First-principles data

PBEsol run on Ir₃Ag (Cmmm, No. 65), cell parameters taken from Pt₃Ag finished: average nearest-neighbor distance = 2.748 angstrom, mean Ir-site bond distance (CN = 12) = 2.785 angstrom
PBEsol run on Cr₂WMoN₄ (Pmm2, No. 25), (001) in-plane biaxial strain of +1.5% finished: average DOS within approximately ±0.2 eV of the Fermi level = 0.604 states/eV per atom, degree of spin polarisation around E_F = 15.69 %, maximum site-projected spin moment = 1.266 μ_B, E(ε) − E(0) = 9.147 meV atom⁻¹, mean in-plane stress σ_∥ (positive = tensile) = 10.73 GPa
PBE run on In₂GaAlO₆ (P-6m2, No. 187), (0001) in-plane biaxial strain of +1% (remark: without LO-TO splitting) finished: top zone-centre optical mode = 701 cm⁻¹
PBE0@PBE run on ordered Si₀.₅Ge₀.₅ (P6₃mc, No. 186) finished: computed E_g (direct) = 1.531 eV
PET-OMAD-S (machine-learned potential) run on Pt2Mo-type VNi₂ (Immm, No. 71), uniaxial [100] strain of +4.5% finished: volume per atom = 11.1 Å³/atom [measured: unstrained VNi2 (Immm): volume = 11.57 Å³/atom (diffraction)]
PBEsol run on GeSi5 (Imm2), +1% uniaxial strain along [001] finished: lowest Γ-point phonon frequency excluding acoustic modes (imaginary reported as negative) = 112.3 cm⁻¹
PBEsol run on ordered Zr₀.₅Ti₀.₅H (Pmmm, No. 47) finished: longest center-to-vertex distance in the Zr coordination polyhedron = 2.013 angstrom
PBEsol run on LaYAl₂O₆ (R32, No. 155), (0001) in-plane biaxial strain of +1.2% finished: E(ε) − E(0) = 4.035 meV atom⁻¹, mean in-plane stress σ_∥ (positive = tensile) = 5.379 GPa
GFN1-xTB (tight binding) run on anatase TiO₂ (I4₁/amd, No. 141), (001) in-plane biaxial strain of +3% (remark: without LO-TO splitting) finished: top zone-centre optical mode = 478 cm⁻¹ [measured: unstrained TiO2 (anatase, I41/amd): highest zone-centre phonon = 639 cm⁻¹ (powder, Raman)]
MACE-MPA-0 (machine-learned potential) run on Mg4Zn3O7 (R-3m), R-3m order with 14% unlike pairs finished: volume per atom = 9.9 Å³/atom
RPBE run on Li₄TaCo₃O₈ (R-3m, No. 166), uniaxial [0001] strain of -4.5% finished: total magnetic moment per atom = 0.62 μ_B/atom
PBEsol run on Cd₂PI (R3m, No. 160), (0001) in-plane biaxial strain of +1.5% (remark: without LO-TO splitting) finished: top zone-centre optical mode = 303 cm⁻¹
revPBE run on Hf₃Si₃N₈ (R3, No. 146), strained +3.38% in shear between [0001] and [1-100] finished: directionally averaged hole effective mass (harmonic mean) = 1.365 m_0
PBE+D3(BJ) run on WTi₂ReS₈ (P-6m2, No. 187), (0001) in-plane biaxial strain of +0.8% finished: perpendicular strain ε_⊥ along the (0001) normal = -0.211 %
r2SCAN+rVV10 run on RbMg4ScAs4 (P2/m) (remark: doubtful: it includes the strain energy of another functional's geometry) finished: formation energy per atom = -0.84 eV/atom
r2SCAN run on AgCoAsO4 (P21/c) finished: total magnetic moment per atom = 0.00 μ_B/atom